Computed values

According to PBEsol, Hf2SC MAX phase has a density of 11.44 g/cm³, a mean distance to the nearest neighbour of 2.368 Å, a lattice constant a of 3.351 Å, a lattice constant c of 11.97 Å and a mean distance from the Hf site to its 3 nearest neighbours of 2.279 Å. In the lab, it shows a = 3.36, c = 11.99 Å (MAX phase).
At the PBE level, L12 Pd3Sn [Pm-3m, cubic] shows a density of 11.03 g/cm³, a mean distance to the nearest neighbour of 2.856 Å, a lattice constant a of 4.040 Å and a mean distance from the Pd site to its 12 nearest neighbours of 2.856 Å. In the lab, it shows a = 3.976 Å (diffraction).